Calculated properties

Formula & Symmetry & Case & Theory & Remark & Atomic volume [Å^3/atom] & measured \\
\hline
Co & Fm-3m & - & DFT-LDA & - & 10.0 & volume 11.13 Å³/atom (diffraction) \\
KSrFe$_4$As$_4$ (potassium strontium iron arsenide) & C2/m & +1% [001] uniaxial strain & DFT (PBE) & - & 19.2 & - \\
ordered NaTa$_{0.5}$Nb$_{0.5}$O$_3$ & Amm2 & - & DFT-LDA & - & 15.9 & - \\
Al$_4$N$_3$P & P$\bar{4}$3m & - & optB88-vdW & - & 12.8 & - \\
zircon-type O$_4$TmV & - & +1% [110] uniaxial strain & DFT (PBE) & - & 13.4 & unstrained O4TmV (I41/amd): volume 12.66 Å³/atom (diffraction) \\
bcc Sb & - & - & AM05 & - & 25.8 & Sb (R-3m): volume 30.14 Å³/atom (diffraction) \\
ordered Sn$_{0.5}$Si$_{0.5}$ & Pmma & (010) plane strained biaxially by -1% & GFN1-xTB (tight binding) & - & 27.0 & - \\
Hf$_2$TiO$_6$ (hafnium titanium oxide) & I4/mmm & - & PET-OMAD-S (machine-learned potential) & - & 10.1 & - \\
Ge5SiN8 & R-3m & -2.4% uniaxial strain along [1-100] & r2SCAN meta-GGA & - & 9.5 & - \\
hexagonal BN & - & -0.8% [1$\bar{1}$00] uniaxial strain & GFN1-xTB (tight binding) & - & 9.1 & unstrained BN (P63/mmc): volume 9.04 Å³/atom (diffraction) \\
MgCdZnO$_3$ (magnesium cadmium zinc oxide) & Cm & (001) plane strained biaxially by +1.5% & MACE-MPA-0 (machine-learned potential) & - & 13.9 & - \\
ordered Cd$_{0.4}$Zn$_{0.6}$S$_{0.6}$Se$_{0.4}$ & R3m & - & r2SCAN meta-GGA & - & 23.1 & - \\
Hf$_3$N$_8$Si$_3$ & R$\bar{3}$m & - & DFT (PBEsol) & - & 10.7 & - \\
V$_4$TlO$_{10}$ (vanadium thallium oxide) & C2/m & - & PBE+U & - & 14.4 & volume 13.49 Å³/atom (diffraction) \\
La5Pb3 & P63/mcm & - & PET-OMAD-S (machine-learned potential) & doubtful: it relaxed to a cell whose proportions differ from the given one's by over 8% & 33.2 & - \\
AlN (aluminum nitride) & P$\bar{6}$m2 & - & DFT (PBEsol) & - & 8.9 & AlN (P63mc): volume 10.43 Å³/atom (diffraction) \\
AuGaSeTe & P4/mmm & - & r2SCAN meta-GGA & - & 22.4 & - \\
GeO$_7$Si$_2$Zn & C2 & - & DFT (PBEsol) & - & 10.3 & - \\
ordered Cd$_{0.5}$Zn$_{0.5}$S & P$\bar{4}$m2 & (001) plane strained biaxially by +0.75% & Stillinger-Weber (force field) & - & 22.3 & - \\
V4InC3 & P63/mmc & - & DFT (PBEsol) & - & 10.8 & - \\
AlC$_2$Hf$_3$ MAX phase & P6$_3$/mmc & - & DFT (PBEsol) & - & 15.0 & - \\
BiScO$_3$ (bismuth scandium oxide) & R3m & - & DFT-LDA & - & 13.8 & BiScO3 (C2): volume 13.73 Å³/atom (diffraction) \\
ordered Sn$_{0.5}$Ge$_{0.5}$ & Fmmm & - & CHGNet 0.3.0 (machine-learned potential) & - & 25.2 & - \\
TiNbV2N4 & P3m1 & -4.5% biaxial strain in the (0001) plane & DFT-LDA & - & 10.5 & - \\
La$_2$TiRuO$_6$ (lanthanum titanium ruthenium oxide) & P4/mmm & - & CHGNet 0.3.0 (machine-learned potential) & - & 12.6 & - \\
Ag$_3$Fe intermetallic & Fm$\bar{3}$m & - & EAM (force field) & - & 16.0 & - \\
C$_4$Hf$_2$SiW & P3m1 & - & DFT (PBEsol) & - & 13.5 & - \\
Zn7S6Se & Imm2 & - & DFT (PBEsol) & - & 19.7 & - \\
ZrSn$_2$S$_6$ (zirconium tin sulfide) & C2/m & (001) plane strained biaxially by -1.5% & r2SCAN+D3(BJ) & - & 22.6 & - \\
cubic perovskite BaO$_3$Ti & - & initialized in Pm-3m symmetry & DFT (PBE) & - & 13.1 & volume 13.61 Å³/atom (diffraction) \\
In2PAs & Pmn21 & -0.5% uniaxial strain along [100] & SevenNet-0+D3(BJ) (machine-learned potential) & - & 26.7 & - \\
Al$_2$NP & P3m1 & - & DFT (PBEsol) & - & 15.0 & - \\